First-principles data

Formula & Space group & System & Method & Magnetic moment [μB per atom] & experiment \\
\hline
rhombohedral YTiO3 & R-3c, rhombohedral & - & vdW-DF2 & 0.20 & YTiO3 (Pnma): saturation moment per atom 0.166 μB (single crystal) \\
trigonal TiCrN2 & P3m1, trigonal & uniaxial [0001] strain of -1.5% & vdW-DF-cx & 0.54 & - \\
monoclinic Mg3CuZn2O6 & Cm, monoclinic & - & PBEsol & 0.08 & - \\
NaCl-type GdS & - & +3% (11-20) biaxial strain & PBEsol & 0.00 & - \\
orthorhombic Pt3CoNi8 & Pmmm, orthorhombic & fixed Fe3CoNi8 cell & PBE & 0.60 & - \\
monoclinic RbLaMnO3 & C2/m, monoclinic & - & PBE+U & 0.00 & - \\
rhombohedral AgCrS2 & R3m, rhombohedral & -4.5% (0001) biaxial strain & PBEsol & 0.75 & - \\
monoclinic Ru2FeNi & C2/m, monoclinic & +2.4% (001) biaxial strain & PBE & 0.57 & - \\
Ni & - & (001)-layered antiferromagnetic order & PBE & 0.00 & Ni (Fm-3m): saturation moment per atom 0.6043 μB \\
hexagonal Co4MgGe & P-6m2, hexagonal & at a pressure of 10 GPa & LDA & 0.50 & - \\
triclinic Rb4NiO3 & P-1, triclinic & - & r2SCAN & 0.25 & - \\
tetragonal MnFePd3Ni3 & P-4m2, tetragonal & - & PBE & 1.21 & - \\
orthorhombic FeCoB2 & Pmn2_1, orthorhombic & - & PBE & 0.27 & - \\
orthorhombic CoNi3B2 & Fmm2, orthorhombic & uniaxial [001] strain of -2% & WC & 0.13 & - \\
hexagonal Co5Cu & P-62m, hexagonal & uniaxial [1-100] strain of +1.2% & WC & 1.33 & - \\
tetragonal La3FeAl2O9 & P4/mmm, tetragonal & -1% (110) biaxial strain & PBEsol & 0.15 & - \\
monoclinic Li4ScMn3O8 & C2/m, monoclinic & - & PBE+U & 0.25 & - \\
tetragonal BiMnO3 & P4mm, tetragonal & - & PBE & 0.79 & BiMnO3 (phase not stated): saturation moment per atom 0.72 μB (bulk, low temperature, per perovskite unit cell) \\
KNaMnF4 & Amm2 & - & PBEsol+U & 0.00 & - \\
cubic Zn2FeSi & Fm-3m, cubic & fixed Co2FeSi cell & PBE & 0.23 & - \\
orthorhombic Mn2FeCo & Pmmm, orthorhombic & +0.5% (001) biaxial strain & LDA & 1.55 & - \\
Mn2CoNiSb2 & R3m & - & PBE & 1.17 & - \\
monoclinic Li2CuF4 & P2_1/c, monoclinic & - & r2SCAN & 0.14 & - \\
monoclinic CoCu2Ni & Cm, monoclinic & fixed CoPt2Ni cell & optB88-vdW & 0.56 & - \\
monoclinic Lu2Gd2C7 & P2_1/c, monoclinic & - & PBE+U & 0.00 & - \\
tetragonal FePt2Ni & P4/mmm, tetragonal & uniaxial [001] strain of -2% & PBE & 1.18 & - \\
CaCu5-type LaCo5 & - & +2% biaxial strain in (0001), no Poisson relaxation & PBE & 1.17 & unstrained LaCo5 (CaCu5 type, P6/mmm): saturation moment per atom 1.18 μB \\
Hf2TaTiO8 & P-4m2 & - & PBE & 0.05 & - \\
Co3Ge2 & P-6m2 & +1.5% uniaxial strain along [0001] & LDA & 0.28 & - \\
hexagonal GaVTe4 & P-6m2, hexagonal & - & PBE+D3(BJ) & 0.13 & - \\
monoclinic MnNiP2S6 & C2, monoclinic & -3.6% biaxial strain in (001), no Poisson relaxation & rev-vdW-DF2 & 0.30 & - \\
rhombohedral Co2PdNi2 & R-3m, rhombohedral & at a pressure of 10 GPa & r2SCAN & 1.09 & - \\